Simulation summary

hybrid DFT (HSE06) predicts that the (210) facet of NaCl-type calcium telluride (terminated by half a layer of CaTe over CaTe, from the bulk band edges) has an electron affinity χ of 2.7 eV. In the lab, CaTe (Fm-3m) shows an electron affinity of 3.53 eV (temperature dependence of conductivity and thermionic emission). r2SCAN+rVV10 gives the (11-1) surface of GeNTe in C2/m (ending in Te over Ge, from the bulk band edges) an electron affinity χ of 4.0 eV. hybrid DFT (HSE06) predicts that the (100) facet of sodium nickel fluoride (NaNiF3) in Pnma (terminated by 2 F over Na, from the bulk band edges) has an electron affinity χ of 2.2 eV. hybrid DFT (HSE06) gives the (10-11) facet of NaNdSe2 in R-3m (terminated by half a layer of Na over Se, from the bulk band edges) (remark: 4f levels left out) an electron affinity χ of 3.0 eV. r2SCAN+rVV10 gives the (102) facet of BaMnSbF in P4/nmm (terminated by MnF over Sb, from the bulk band edges) an electron affinity χ of 2.6 eV. r2SCAN+U gives the (011) surface of Fe2GeO5 in P-1 (ending in O over O and Fe, from the bulk band edges) an electron affinity χ of 5.5 eV. hybrid DFT (HSE06) gives the (10-11) surface of Ba3O2S in P-3m1 (ending in half a plane of Ba over O, Ba and S, from the bulk band edges) an electron affinity χ of 0.9 eV. r2SCAN+U gives the (01-12) facet of cobalt orthogermanate (Co2GeO4) in R-3m (terminated by Ge over Co2O4, from the bulk band edges) an electron affinity χ of 3.0 eV. hybrid DFT (HSE06) gives the (10-11) facet of Sr4IrO6 in R-3c (terminated by Sr over 2 O, from the bulk band edges) an electron affinity χ of 2.5 eV. hybrid DFT (HSE06) gives the (10-1) surface of Ca3Ge2As4 in P21/c (ending in Ge over Ge and CaAs2, from the bulk band edges) an electron affinity χ of 3.2 eV. hybrid DFT (HSE06) gives the (10-11) facet of Ca3Cu2Zn2P4 in P-3m1 (terminated by Ca (out of CaP) over Cu, P (out of CaP) and P, from the bulk band edges) an electron affinity χ of 1.7 eV. hybrid DFT (HSE06) gives the (001) facet of zirconium tetrafluoride (ZrF4) in P21/c (terminated by F over F and Zr, from the bulk band edges) an electron affinity χ of 5.0 eV. DFT (r2SCAN) gives the (100) facet of BiSc3S6 in P21/m (terminated by S over Sc, S and S, from the bulk band edges) an electron affinity χ of 3.8 eV. hybrid DFT (HSE06) gives the (201) facet of Sr2MnTe2F2 in P-4m2 (terminated by Sr over half a layer of F and Te, from the bulk band edges) an electron affinity χ of 0.6 eV. r2SCAN+U predicts that the (021) facet of BaW2O6 in C2/m (terminated by 2 O over W, from the bulk band edges) has an electron affinity χ of 3.0 eV. hybrid DFT (HSE06) predicts that the (001) facet of ordered MgSe0.2S0.8 in I4/mmm (terminated by MgSe over MgS, from the bulk band edges) has an electron affinity χ of 2.6 eV. hybrid DFT (HSE06) predicts that the (011) facet of magnesium pyrovanadate (Mg2V2O7) in C2/c (terminated by 2 O over O, from the bulk band edges) has an electron affinity χ of 4.6 eV. r2SCAN+U gives the (001) surface of Ba2VO4 in P21/c (ending in Ba over O, from the bulk band edges) (remark: The ionisation energy lies outside the usual range, so it may be wrong) an electron affinity χ of 0.5 eV. DFT (r2SCAN) gives the (111) facet of ordered Sn0.5Ge0.5F3 in Fm-3m (terminated by half a layer of Sn over 3 F, from the bulk band edges) an electron affinity χ of 3.1 eV. r2SCAN+U predicts that the (011) surface of Fe(TeO3)F in P21/c (ending in F over F and TeO, from the bulk band edges) has an electron affinity χ of 5.4 eV. hybrid DFT (HSE06) predicts that the (010) facet of CuSb6O8(SO4)2 in P-1 (terminated by 2 O over Sb, from the bulk band edges) has an electron affinity χ of 4.5 eV. hybrid DFT (HSE06) predicts that the (010) surface of Ca2GeO4 in Pnma (ending in half a plane of Ca over O, from the bulk band edges) has an electron affinity χ of 1.2 eV. r2SCAN+rVV10 gives the (101) surface of Ga2GeTe in I-42d (ending in half a plane of Ga over Te, from the bulk band edges) an electron affinity χ of 4.0 eV. hybrid DFT (HSE06) predicts that the (110) facet of MgZnSi2As4 in I-4 (terminated by As over ZnSi, from the bulk band edges) has an electron affinity χ of 3.8 eV. DFT (r2SCAN) gives the (001) surface of Ba2Si5N8 in Pmn21 (ending in Si over Ba, from the bulk band edges) an electron affinity χ of 0.2 eV. DFT (r2SCAN) gives the (20-1) facet of Zn2O(SO4) in C2/m (terminated by O over 2 Zn, from the bulk band edges) an electron affinity χ of 4.1 eV. hybrid DFT (HSE06) gives the (001) facet of Sr2PO3N in Pnma (terminated by Sr over 2 O, from the bulk band edges) an electron affinity χ of -1.3 eV. DFT (r2SCAN) gives the (100) facet of Ca4Al2Si2O11 in C2 (terminated by half a layer of O over Ca, from the bulk band edges) an electron affinity χ of 1.4 eV. r2SCAN+U gives the (110) facet of Mg2V3O8 in C2/m (terminated by O over O and MgV, from the bulk band edges) an electron affinity χ of 5.0 eV. DFT (r2SCAN) gives the (11-20) facet of BaGeSi3O9 in P-6c2 (terminated by half a layer of Si2O6 over Si, from the bulk band edges) an electron affinity χ of 3.6 eV. DFT (r2SCAN) gives the (132) surface of ZnBe2S3 in Fdd2 (ending in ZnBe2S3 over ZnBe2S3, from the bulk band edges) an electron affinity χ of 3.0 eV. r2SCAN+U gives the (110) facet of melilite-type Ba2FeGe2O7 (terminated by GeO over 2 O, from the bulk band edges) an electron affinity χ of 2.8 eV.